First-principles data

When VNbCN in #25 (under 4 GPa pressure) is calculated with PBE, the DOS within ~0.2 eV of E_F is 0.701 states/eV per atom and the ⟨v_F⟩ is 2.762 10⁵ m/s.
When InSn in P63/mmc (-1% biaxial strain in the (11-20) plane) is calculated with PBE+D3 (remark: doubtful), the DOS within ~0.2 eV of E_F is 0.556 states/eV per atom and the ⟨v_F⟩ is 10.63 10⁵ m/s.
We ran vdW-DF on Rh2LaAs2 in #129 (-0.75% isotropic strain within the (001) plane) and found that its DOS within ~0.2 eV of E_F is 0.782 states/eV per atom, its elastic strain energy is 0.552 meV atom⁻¹ and its mean biaxial stress (tension positive) is -0.820 GPa.
When MoW2Ta in #10 (uniaxial [010] strain of -2%) is calculated with PBE, the DOS within ~0.2 eV of E_F is 0.383 states/eV per atom, the ⟨v_F⟩ is 7.479 10⁵ m/s, the elastic strain energy is 6.155 meV atom⁻¹ and the σ (uniaxial, tension positive) is -6.164 GPa.
We ran r2SCAN on V2ZrHfSi4 in #25 (same cell size and shape as HfZrTi2Si4) and found that its DOS within ~0.2 eV of E_F is 0.457 states/eV per atom.
When Co in #225 is calculated with PBE, the DOS within ~0.2 eV of E_F is 1.192 states/eV per atom, the ⟨v_F⟩ is 3.672 10⁵ m/s, the spin polarisation in the vicinity of the Fermi level is -74.49 %, the arithmetic mean of the Voigt and Reuss shear moduli is 101.7 GPa, the Hill-averaged Young's modulus is 263.5 GPa and the elastic constant C11 is 294.4 GPa. In experiments on it, the Young's modulus is 199.7 GPa (β (fcc), 298 K) and the C11 is 225 GPa (298 K). In experiments on Co (ε, hexagonal, P63/mmc), the shear modulus is 76 GPa.
When NiAs-type MoN is calculated with PBEsol, the DOS within ~0.2 eV of E_F is 0.466 states/eV per atom and the ⟨v_F⟩ is 6.956 10⁵ m/s.
When PtPdRu2Si2 in #187 is calculated with SCAN, the DOS within ~0.2 eV of E_F is 0.538 states/eV per atom.
When NbZrN2 in #25 is calculated with WC, the DOS within ~0.2 eV of E_F is 0.523 states/eV per atom and the ⟨v_F⟩ is 3.356 10⁵ m/s.
We ran PBE on RuAg3Co2 in #10 and found that its DOS within ~0.2 eV of E_F is 1.024 states/eV per atom, its spin polarisation in the vicinity of the Fermi level is -54.96 % and its maximum spin magnetic moment on a single atom is 1.672 Bohr magnetons.
When SnSbF in #187 is calculated with LDA, the DOS within ~0.2 eV of E_F is 0.474 states/eV per atom and the ⟨v_F⟩ is 7.016 10⁵ m/s.
We ran rev-vdW-DF2 on CoPSe3 in R-3 and found that its DOS within ~0.2 eV of E_F is 0.246 states/eV per atom.
We ran r2SCAN on VSiC2 in #186 (under 5 GPa pressure) and found that its DOS within ~0.2 eV of E_F is 0.470 states/eV per atom.
We ran LDA on WTaSSe3 in #156 (+1.5% isotropic strain within the (0001) plane) and found that its DOS within ~0.2 eV of E_F is 0.441 states/eV per atom.
We ran PBE on GaCuSeTe in #123 and found that its DOS within ~0.2 eV of E_F is 0.448 states/eV per atom and its ⟨v_F⟩ is 7.070 10⁵ m/s.
We ran PBEsol on Au4Cl3Br in P4/mmm (remark: doubtful) and found that its DOS within ~0.2 eV of E_F is 0.230 states/eV per atom.
We ran AM05 on Pd3Ni3Cd2N2 in P4mm and found that its DOS within ~0.2 eV of E_F is 0.612 states/eV per atom.
We ran PBE+D3(BJ) on SbNbTe4 in #187 (uniaxial [1-100] strain of +2.4%) and found that its DOS within ~0.2 eV of E_F is 0.862 states/eV per atom, its elastic strain energy is 1.285 meV atom⁻¹ and its σ (uniaxial, tension positive) is 0.764 GPa.
When RuSrO3 in #74 is calculated with PBE, the DOS within ~0.2 eV of E_F is 0.390 states/eV per atom, the spin polarisation in the vicinity of the Fermi level is -52.37 %, the maximum spin magnetic moment on a single atom is 1.360 Bohr magnetons and the relative energy vs. the C2/m polymorph is -22.33 meV atom⁻¹. When RuSrO3 (Pnma) is measured, the ordered moment is 1.4 μB (for Ru, neutron powder diffraction).
We ran BLYP on MoTaN2 in #164 (-1.6% isotropic strain within the (10-10) plane) and found that its DOS within ~0.2 eV of E_F is 0.422 states/eV per atom, its ⟨v_F⟩ is 5.613 10⁵ m/s, its elastic strain energy is 11.26 meV atom⁻¹ and its mean biaxial stress (tension positive) is -10.15 GPa.
When ordered NiGe0.25Si0.75 in #146 is calculated with PBEsol, the DOS within ~0.2 eV of E_F is 0.334 states/eV per atom.
We ran PBE on ordered Sn0.875Ge0.125 in #215 (-0.75% isotropic strain within the (110) plane) and found that its DOS within ~0.2 eV of E_F is 0.089 states/eV per atom, its elastic strain energy is 0.849 meV atom⁻¹ and its mean biaxial stress (tension positive) is -0.554 GPa.
We ran r2SCAN+SOC on Al2Sr in #227 (same cell size and shape as BaAl2) and found that its DOS within ~0.2 eV of E_F is 0.484 states/eV per atom.
We ran r2SCAN on Pb3Ge in C2/m (on the lattice of Sn3Ge) and found that its DOS within ~0.2 eV of E_F is 0.503 states/eV per atom.
We ran rVV10 on Pb2CoZnO4 in P4/mmm and found that its DOS within ~0.2 eV of E_F is 0.527 states/eV per atom, its spin polarisation in the vicinity of the Fermi level is -73.47 % and its maximum spin magnetic moment on a single atom is 1.786 Bohr magnetons.
We ran r2SCAN on Mo2TaTi in #123 and found that its DOS within ~0.2 eV of E_F is 1.249 states/eV per atom and its ⟨v_F⟩ is 4.487 10⁵ m/s.
When ordered Hf0.5Ti0.5N in #187 (same cell size and shape as HfZrN2) is calculated with LDA, the DOS within ~0.2 eV of E_F is 0.327 states/eV per atom.
We ran PBEsol on TiAlO3 in R-3 (remark: doubtful: the average over energy may be far from the value at the Fermi level itself, and can even change the other way) and found that its DOS within ~0.2 eV of E_F is 0.389 states/eV per atom.
When MnTe in #225 is calculated with LDA (remark: not the ground state), the DOS within ~0.2 eV of E_F is 0.899 states/eV per atom, the ⟨v_F⟩ is 4.916 10⁵ m/s, the spin polarisation in the vicinity of the Fermi level is -46.29 % and the maximum spin magnetic moment on a single atom is 3.450 Bohr magnetons. As measured, MnTe (NiAs type, P63/mmc) has an ordered moment of 5 μB (for Mn).
We ran PBEsol on Cu2YLaSb4 in #99 (uniaxial [100] strain of -1.2%) and found that its DOS within ~0.2 eV of E_F is 0.293 states/eV per atom, its elastic strain energy is 1.007 meV atom⁻¹ and its σ (uniaxial, tension positive) is -1.200 GPa.
We ran LAK on HfTiNb2Si4 in Pm (+1.5% biaxial strain in the (100) plane) and found that its DOS within ~0.2 eV of E_F is 0.461 states/eV per atom.
We ran LAK on Co3RuSi4 in #146 (uniaxial [1-100] strain of -4.5%) and found that its DOS within ~0.2 eV of E_F is 0.397 states/eV per atom, its spin polarisation in the vicinity of the Fermi level is -35.78 % and its maximum spin magnetic moment on a single atom is 0.739 Bohr magnetons.